Simulation summary

crystal	space group	case	method	remark	calculated bandgap [eV]	experiment
RbKCdBr₄	Cmcm	-	r²SCAN	-	3.8	-
CaTi₃Bi₄	Fmmm	-	HSE	-	0.0	-
Ba₂H₃I	P3̄m1	-	r2SCANh	-	3.3	-
RbCdGeAs₂	P1̄	-	r2SCAN+rVV10	-	1.0	-
K₂MnSnP	P4̄2m	-	r²SCAN	-	0.2	-
ThRh₂Si₂	I4/mmm	-	r²SCAN	-	0.0	-
B₂CS	I4̄2d	-	HSE	-	2.2	-
Sr₂MgBi₂	Cmc2₁	-	r2SCAN+rVV10	-	1.0	-
MgMoO₃(SeO₃)	P2₁	-	HSE	-	4.6	-
Ba₂PrNbO₆	P2₁/c	-	r2SCANh	4f levels left out	4.4	-
CrSeO4	Pm	-	HSE	-	2.6	-
BaAl4S7	Fmm2	-	r2SCANh	-	3.7	-
EuCdBr₄	P2/m	-	r2SCAN+rVV10	-	0.0	-
TlBrO3	R3m	-	r2SCANh	-	4.8	-
Pb2MgF6	I4/mmm	-	HSE	-	6.1	-
KAgC₂O₅	P2₁	-	r2SCANh	-	4.4	-
BaSeF	C2/m	-	HSE	-	2.7	-
kappa-Co₃AlC	-	non-spin-polarized	r²SCAN	-	0.0	-
Sr₃Co(CN)₃	P6₃/m	-	HSE	-	1.7	-
AgCrS₂	R3̄m	-	r²SCAN	-	1.3	-
ordered Rb₀.₅Na₀.₅Cu₂P	R3m	-	HSE	-	1.7	-
Li₂CuAuTe₂	P4̄m2	-	r²SCAN	-	0.9	-
HoPd₄Au₂Tl	I4/mmm	-	vdW-DF3-opt2	4f levels left out	0.0	-
LaAuO₂(SeO₄)	P1̄	-	an optimally tuned hybrid with spin-orbit coupling	-	4.1	-
BPS₄	I4̄	start: r²SCAN	GW (G0W0@r2SCAN)	-	3.8	BPS4 (alloy, Ibam): band gap 3.3 eV (UV-vis-NIR spectroscopy)
hexagonal Rb₂MnF₆	-	-	r2SCAN+U	-	4.1	-
TiSiO₄	F4̄3m	-	HSE	-	6.0	-
Rb₂NaPdF₆	I4/mmm	-	r²SCAN	-	0.9	-
Li3BeO(PO4)	Pna21	-	HSE	-	7.5	-
TeO₂	Pmc2₁	-	HSE	-	4.5	TeO2 (P41212): band gap 3.58 eV (powder, 295 K, diffuse reflectance)
Be₂PdS₃	P4̄m2	-	HSE	-	2.0	-
ordered MgHf₀.₅Ti₀.₅N₂	R3̄m	-	HSE	-	1.7	-